PET-MAD-S 1.6 (machine-learned potential) run on orthorhombic W2SiC (Imm2) finished: E_form = 0.26 eV atom⁻¹
r²SCAN run on tetragonal YZnNiGe2 (I-4m2) finished: volume per atom = 16.8 A^3/atom
PET-OMat-S (machine-learned potential) run on trigonal Al2BP3 (P3m1), at 6 GPa finished: mean κ_lat (T = 300 K) = 37.05 W m-1 K-1, in-plane (⊥ c) lattice thermal conductivity at 300 K = 40.33 W m-1 K-1, lattice thermal conductivity in the c direction at 300 K = 30.49 W m-1 K-1, lattice thermal conductivity (κ_xx + κ_yy + κ_zz)/3 at 300 K with one isotope per element = 37.25 W m-1 K-1
r²SCAN run on Zr3TaN (Pm-3m) finished: mass density = 8.582 g/cm³, nearest-neighbor distance averaged over all atoms = 2.432 Å, a-axis length = 4.492 Å, mean Zr-site bond distance (CN = 2) = 2.246 Å
AM05 run on CoMn7 (Fm-3m) (remark: doubtful) finished: net magnetic moment μ = 0.07 Bohr magnetons per atom
GGA-PBEsol run on tetragonal MgY2SiO6 (I4/m), on the lattice of MgLa2SiO6 finished: minimum optical phonon frequency ω_min at the Γ point (imaginary modes negative) = -182.3 cm-1, mean electronic dielectric constant ε_∞ = 4.391, polarization-averaged long-wavelength refractive index = 2.095, extraordinary minus ordinary refractive index = 0.110
LDA run on tetragonal HfV2N (P4/nmm) finished: density of electronic states g(E) within roughly 0.2 eV on either side of the Fermi level = 0.908 states/eV per atom
r²SCAN run on monoclinic Sc2MoC2 (C2/c) finished: electron-phonon mass enhancement parameter λ = 0.393, average distance an electron travels between collisions at 300 K = 4.800 nm
MACE-MPA-0 (machine-learned potential) run on tetragonal CaVNiAs2 (I-4m2) finished: E_form = -0.67 eV atom⁻¹
optB88-vdW run on tetragonal YAg5Sb (P4/mmm) finished: density of electronic states g(E) within roughly 0.2 eV on either side of the Fermi level = 0.515 states/eV per atom
HSE06 run on Hf3Nb5Ru4 (I4/mmm), +2% uniaxial strain along [001] finished: computed energy band gap = 0.00 eV
SCAN run on tetragonal Li2Mg2SbP (P4mm) finished: E_form = -0.62 eV atom⁻¹
r²SCAN run on rhombohedral K2RbBiF6 (R3) finished: a-axis length = 6.645 Å, c lattice constant = 16.21 Å, mass density = 3.911 g/cm³, nearest-neighbor distance averaged over all atoms = 2.383 Å, minimum first-shell coordination distance d_min of K = 2.601 Å, longest K bond length in the first coordination shell = 2.724 Å
GGA-PBEsol run on MgBi2S6 (C2/m) (remark: doubtful) finished: mean electronic dielectric constant ε_∞ = 11.51, polarization-averaged long-wavelength refractive index = 3.393
GGA-PBEsol run on orthorhombic HgSe (Pmmn) (remark: without LO-TO splitting) finished: maximum zone-center phonon frequency (no LO-TO splitting) = 183 cm-1; vs observed: HgSe (F-43m): highest zone-centre phonon = 133 cm⁻¹ (90 K, Raman scattering)
r2SCAN+D3(BJ)-ATM run on n = 2 Ruddlesden–Popper Sr3Ti2O7, +0.8% biaxial strain in the (001) plane (remark: without LO-TO splitting) finished: maximum zone-center phonon frequency (no LO-TO splitting) = 704 cm-1
r²SCAN run on GaSeS (Pmna) finished: hole effective mass (harmonic mean over directions) = 0.653 m_0
optPBE-vdW run on rhombohedral NbTe2 (R3m) (remark: without LO-TO splitting) finished: maximum zone-center phonon frequency (no LO-TO splitting) = 223 cm-1; vs observed: NbTe2 (monoclinic distorted 1T, C2/m): highest zone-centre phonon = 254.1 cm⁻¹ (Raman spectroscopy)
r²SCAN run on tetragonal VAg (P4/nmm), at 16 GPa (remark: without LO-TO splitting) finished: maximum zone-center phonon frequency (no LO-TO splitting) = 299 cm-1
r²SCAN run on tetragonal LaRh2GaGe (I4mm) finished: intrinsic resistivity at 300 K = 25.9 μΩ cm
r²SCAN run on tetragonal Pd5GeP (P4/mmm) finished: E_form = -0.46 eV atom⁻¹
GGA-PBEsol run on Sc4Co (I4/m) finished: K_0 = 66 GPa
PET-OMat-S (machine-learned potential) run on monoclinic Pb6SSe5 (C2/m) finished: minimum optical phonon frequency ω_min at the Γ point (imaginary modes negative) = 11.98 cm-1
vdW-DF2 run on trigonal ZrPt2S2Se4 (P3m1) finished: volume per atom = 24.8 A^3/atom